Simulation summary

Ga₃SiCN₃ (space group Pm, no. 6)
functional: RS-DDH
calculated band gap: 3.97 eV

Ca3Cd2Al (space group P4/mmm)
functional: HSE06
calculated band gap: 0.00 eV

Al₃NP₂ (space group Imm2, no. 44), at 15 GPa
functional: HSE06
calculated band gap: 0.64 eV

BaCaSe2 (space group P63/mmc)
functional: LDA
calculated band gap: 1.64 eV

RuNiAgAl2 (space group I4mm)
functional: HSE06
calculated band gap: 0.00 eV

HfSn₃SSe₇ (space group P3m1, no. 156), +1.2% biaxial strain in the (0001) plane
functional: HSE06+D3(BJ)
calculated band gap: 1.03 eV

NaAgCdPbO₄ (space group I4̄, no. 82)
functional: optB86b-vdW
calculated band gap: 0.00 eV

Cu3SbSe4 (space group P-43m)
functional: LDA
calculated band gap: 0.00 eV
expt.: Cu3SbSe4 (I-42m): band gap = 0.31 eV

γ-TaNO
functional: PBEsol
calculated band gap: 2.22 eV
expt.: optical gap = 2.15 eV (roughly, at an unstated temperature)

titanium nitride (space group P6₃/mmc, no. 194), started as P63/mmc
functional: SCAN
calculated band gap: 0.00 eV
expt.: TiN (phase not stated): band gap = 0 eV (metallic, no gap)

TiSnTe₆ (space group Pm, no. 6)
functional: PBEsol+DMFT
calculated band gap: 0.00 eV

CsMgBi (space group P4/nmm, no. 129)
functional: DD-RSH-CAM
calculated band gap: 1.16 eV